Task: estimate the LDA result for SnCd₃S₄ (Pm, No. 6).
Answer: volume 24.3 Å³/atom

Task: estimate the PBEsol result for Y₃Ru₂In (P4/mmm, No. 123).
Answer: volume 21.2 Å³/atom

Task: estimate the GAM result for Al₆C₃N₂ (R3̄m, No. 166) (under uniaxial strain of +1% in the [11̄00] direction).
Answer: volume 11.3 Å³/atom
Measurements on unstrained Al6C3N2 (R-3m) find a volume of 11.08 Å³/atom (diffraction).

Q: What does r2SCAN+rVV10 give for HfNi₄S₄ (I4̄2m, No. 121) (+0.5% (110) biaxial strain)?
A: The volume is 16.3 Å³/atom.